Experiment gives bulk Si3N4 (amorphous) a band gap of 5.0 eV (approximate value). Calculations on the (0001) beta-silicon nitride surface (4.4 Å film) with HSE yield a calculated band gap E_g of 2.5 eV.

Calculations on the (110) surface of Pb2SSe in P4/mmm (9.0 Å film) with r²SCAN yield an ionization energy of 4.4 eV.

In the lab, Ta2O5 (phase not stated) shows a formation enthalpy of -2091.6 kJ/mol (298 K). With LDA, we obtain for tantalum pentoxide (Ta₂O₅) in Pmmn (remark: doubtful: it includes the strain energy of another functional's geometry) an E_f of -3.1 eV per atom.

Calculations on a 2D form of GeS₂Se₂Sn in Pm (2 layers) with r²SCAN+D3(BJ) yield a mean nearest-neighbor separation of 2.510 Å, a vertical height h between the lowest and highest atoms of 9.048 Å and an average spacing between adjacent layers of 6.056 Å.

Calculations on a neutral interstitial H atom (Hᵢ) in Ba₂NbO₆Ti in P4/mmm (30-atom cell, from the pure elements) with BLYP (remark: doubtful: it includes the strain energy of another functional's geometry) yield a formation energy E_f of 1.8 eV.

With r²SCAN, we obtain for the (11-20) Cd₂IP surface in R3m (6.5 Å film) (remark: doubtful: it includes the strain energy of another functional's geometry) a surface energy of 0.3 J m-2.

With LDA, we obtain for Ga2AlP2As in P3m1 (remark: doubtful: it includes the strain energy of another functional's geometry) an E_f of -0.4 eV per atom.

With AM05, we obtain for a neutral Cu-on-Mo antisite (CuMo) (next to 8 Al and 2 Cu) in Al₈CuMo₂Ni in P4/mmm (24-atom cell) a DOS near E_F (about ±0.4 eV) of 0.351 states/eV per atom.

Calculations on Si2GeP4 in P21/m with GGA-PBE yield a V/N of 23 Å3/atom.

Calculations on AlCu₂F₈In in Immm with r²SCAN yield a magnetic moment per atom of 0.0 Bohr magnetons per atom.

In the lab, Mg0.2Zn0.8O (wurtzite, P63mc) shows a band gap of 3.58 eV (film, 300 K, UV-Vis transmittance and reflectance). With GGA-PBE, we obtain for MgO₅Zn₄ in R3m a calculated largest gap near E_F of 0.962 eV and a calculated energy gap between occupied and unoccupied states of 0.962 eV.

Calculations on the (100) Al₂As₃Ga surface in I-4m2 (4.0 Å film) with LDA yield an ionization energy of 5.6 eV.

With GGA-PBEsol, we obtain for a neutral Ga vacancy in ScInGa2O6 in P-3m1 (30-atom cell) a mean outward relaxation of the nearest neighbours around the defect of 0.118 Å and a maximum host-atom displacement of 0.212 Å.

Calculations on a 2D form of GeO₂Pb in Pc (1 layer) with r²SCAN+rVV10 yield an ionization energy of 4.9 eV.

Calculations on PdTiMoS6 in Cm with optB88-vdW yield a DOS near E_F (about ±0.4 eV) of 0.240 states/eV per atom.

With PBE+D3(BJ), we obtain for BiSbTe₃ in C2/m an a-axis length of 20.21 Å, a lattice constant b of 4.327 Å, a cell length c of 7.506 Å, a crystal density of 7.277 g/cm3, a mean nearest-neighbor separation of 3.044 Å and a β angle of the conventional unit cell of 97.07 degrees.